Computed values

We ran PW91 on the point defect v_P[0] (site 1 of 6) in InGaP2 (space group P3m1) (36-atom cell) and found that its calculated maximum gap around the Fermi energy is 0.391 eV and its calculated energy separation between the highest filled and lowest empty states is 0.000 eV. In experiments on undoped InGaP2 (alloy, F-43m), the band gap is 1.9 eV (295 K). We ran PBE on the point defect In_Al (site 7 of 8) in ScHf3Al12 (space group P4mm) (1 in 24) and found that its unit-cell parameter a is 4.022 angstrom, its lattice parameter c is 17.31 angstrom, its doped-site bond distance d_avg, averaged over the 12 nearest neighbours is 2.984 angstrom and its atomic volume change ΔΩ/Ω0 is 1.276 %. We ran PBEsol+SOC on the alpha-quartz germanium oxide (0001) surface (space group P3_121) (17.1 Å film) and found that its ionization potential (IP) is 8.3 eV. We ran PBE0@PBE on the (11-20) surface of Al2O3 (space group R-3) (9.6 Å film) and found that its ionization potential (IP) is 9.0 eV.